Calculated properties

| Formula | Symmetry | Method | Remark | Volume scaling exponent of the magnetic moment | Bulk modulus [GPa] | measured |
|---|---|---|---|---|---|---|
| MnFe2SnC | C2/m | r2SCAN | - | 1.04 | 129 | - |
| FeNi9Zn2 | P4/mmm | r2SCAN | - | 0.65 | 198 | - |
| Sr<sub>2</sub>TiPd<sub>3</sub>Sb<sub>4</sub> | P-4m2 | r2SCAN | - | 1.57 | 79.5 | - |
| MnNi<sub>6</sub>Ga<sub>5</sub> | Cmmm | r2SCAN | - | 0.38 | 171 | - |
| orthoferrite TbFeO<sub>3</sub> | - | r2SCAN+U | 4f moments left out | 0.12 | 196 | bulk modulus = 181 GPa (orthorhombic perovskite, powder, synchrotron XRD in diamond anvil cell) |
| MgV<sub>2</sub>Pt<sub>9</sub> | P4/mmm | r2SCAN | - | 1.59 | 238 | - |
| rhombohedral perovskite PrNiO<sub>3</sub> | - | r2SCAN+U | 4f moments left out | 1.40 | 181 | - |
| La<sub>2</sub>MgNi<sub>16</sub> | R3m | r2SCAN | - | 1.46 | 150 | - |
| MoMn4Zn | F-43m | r2SCAN | - | 2.45 | 120 | - |
| Sc<sub>2</sub>Co<sub>21</sub>B<sub>6</sub> | Fm-3m | r2SCAN | - | 1.19 | 207 | - |
| HfTaFe<sub>2</sub> | P4/mmm | r2SCAN | - | 2.11 | 183 | - |
| La<sub>3</sub>FeAl<sub>3</sub>Ge<sub>2</sub> | P-62m | r2SCAN | - | 0.78 | 69.5 | - |
| LaCo<sub>2</sub>Ge<sub>2</sub> | I4/mmm | r2SCAN | - | 2.12 | 104 | - |
| V<sub>6</sub>CoAs | Pm-3 | r2SCAN | - | 1.75 | 204 | - |
| Co<sub>2</sub>TiGe | Fm-3m | r2SCAN | - | 1.39 | 198 | - |
| Y<sub>6</sub>ScIn | P4/mmm | r2SCAN | - | 0.74 | 45.8 | - |